K3VO4 (P2_13) was studied in r2SCAN, where its density equals 2.73 g/cc, its E_compound − E_competing phases equals 17 meV/atom and its cohesive energy per atom equals 4.68 eV/atom. Within PBEsol, La3RhIn5 (P-62m) is found to have a theoretical VBM–CBM gap of 0.00 eV. Sr3Ru(CN)4 (P1) was studied in r2SCAN+rVV10, where its enthalpy of formation equals -0.62 eV/atom. rock-salt CuBr was studied in r2SCAN+rVV10, where its magnetic moment per atom equals 0.00 μB per atom. LaNiAsN (P4/nmm) was studied in r2SCAN, where its average volume per atom equals 15.9 Å³ per atom. LiBeB3N4 (R3m) was studied in PBE, where its average volume per atom equals 10.3 Å³ per atom. Within r2SCAN, LuSiB3O8 (Pna2_1) is found to have an average volume per atom of 9.3 Å³ per atom. Within PBEsol, TiWP2 (P6_3/mmc) is found to have an average volume per atom of 14.4 Å³ per atom. Be2ZnP2 (P-3m1) was studied in r2SCAN, where its resistivity ρ at 300 K equals 71.9 μΩ cm. Within the Bethe-Salpeter equation for an X-ray absorption spectrum (on r2SCAN's bands), Be(NH2)2 (I-42d) is found to have a X-ray absorption cross section at the first maximum of the beryllium K edge from the Bethe–Salpeter equation of 7.300 Mb. Within r2SCAN+rVV10, YTiO2N (P6_3/mmc) is found to have a theoretical VBM–CBM gap of 1.32 eV. Within r2SCAN, ZrAuTl (F-43m) is found to have a density of 11.83 g/cc, an E_compound − E_competing phases of 41 meV/atom and a cohesive energy per atom of 4.09 eV/atom. Within r2SCAN, CsK2 (P6_3/mmc) is found to have an average volume per atom of 90.5 Å³ per atom. KTlPb (Imma) was studied in r2SCAN+rVV10, where its magnetic moment per atom equals 0.00 μB per atom. BeB2C2 (Pbcm) was studied in PBEsol, where its fully quasi-harmonic average linear thermal expansivity at 300 K using the PBEsol functional equals 3.8 ppm/°C and its fraction of the positive thermal expansion canceled by negative-Grüneisen modes at 300 K (PBEsol) equals 0.0 %. Within r2SCAN, Al6B19O30N5 (Cm) is found to have an average volume per atom of 7.7 Å³ per atom. Within r2SCAN+rVV10, RbCrSnS4 (Pm) is found to have a largest atomic magnetic moment of 2.76 μ_B, a volume magnetization μ0M of 0.00 T and a FM stabilisation energy against the most favourable competing order of -21 meV per magnetic atom. GaSiAs (P3m1) was studied in r2SCAN, where its density equals 4.38 g/cc and its cohesive energy per atom equals 3.71 eV/atom. Within r2SCAN, for the best-conducting or the mean polarisation, BiSb2Te (R-3m) is found to have an energy of the lowest-lying plasmon mode for the most conducting or the mean polarization of 5.34 eV. When WO3 (P21/c) is measured, the volume is 13.24 Å³/atom (diffraction). WO3 (Cmcm) was studied in r2SCAN+rVV10, where its average volume per atom equals 13.9 Å³ per atom. LaCuO3 (R-3c) was studied in PBEsol, where its theoretical VBM–CBM gap equals 0.00 eV. Within r2SCAN, orthorhombic CsAgCl2 is found to have an optical permittivity ε_opt of 3.10, a min. optical phonon freq. of 32 cm^-1, a maximum phonon frequency ω_max at Γ (with NAC) of 214 cm^-1 and a partial-Hessian vibrational wavenumber of Ag (other atoms frozen) of 77 cm^-1. Experiment gives SbOCl (P21/c) a density of 4.36 g/cm³ (single crystal, X-ray density from cell, X-ray diffraction). SbOCl (P2_1/m) was studied in r2SCAN+D4, where its density equals 4.28 g/cc. zircon-type TaBO4 was studied in r2SCAN, where its magnetic moment per atom equals 0.00 μB per atom.